ScCo2Sn (Pm-3m) by DFT-HSE06 → D(E) averaged from about 0.4 eV below to about 0.4 eV above E_F 0.394 states/eV per atom, spin polarization ratio near the Fermi energy -47.73 %, maximum local spin moment 1.396 μ_B [measured: ScCo2Sn (Fm-3m): ordered moment 0.55 μB (for Co, magnetization at 5 K)]
BaCuSeF (P4/nmm) by DFT-HSE06 → calculated min. direct gap 2.623 eV, hole effective mass m_h* harmonically averaged over directions 0.725 m_e [measured: band gap 3.0 eV (P4/nmm, 298 K, bulk, undoped)]
C6H4N2Se (P2_1/c), at 6 GPa by rev-vdW-DF2 (remark: doubtful: the result may have an error that comes from the set-up or the analysis) → electron band mass 2.97 m_e
Sc2BiSb (P3m1), P3m1 order with 12% unlike pairs by DFT-HSE06 (remark: doubtful: it includes the strain energy of another functional's geometry) → E_rel (reference: P3m1 ordering, 25% unlike pairs) 0.109 meV per atom
Sc4P2SbAsO16 (Immm), -1.2% uniaxial strain along [010] by DFT-r2SCAN → a-axis lattice constant 6.360 angstrom, length of lattice vector b 6.598 angstrom, lattice parameter c 11.74 angstrom, mass per unit volume 4.681 g cm⁻³, average nearest-neighbor distance 1.809 angstrom, distance from antimony to the closest atom in its first coordination shell 1.893 angstrom
Ta5CoRu5Pt (Imm2) by SevenNet-l3i5 (machine-learned potential) (remark: without LO-TO splitting) → ω_max(Γ) 209 1/cm
Sr2Cu2Al (R-3m), +2.4% biaxial strain in the (0001) plane, other dimensions held by OFR2 → D(E) averaged from about 0.2 eV below to about 0.2 eV above E_F 0.686 states/eV per atom
ordered VSnS3.5Se0.5 (P3m1), at 1 GPa by DFT (LDA) → total magnetic moment per atom 0.17 μB/atom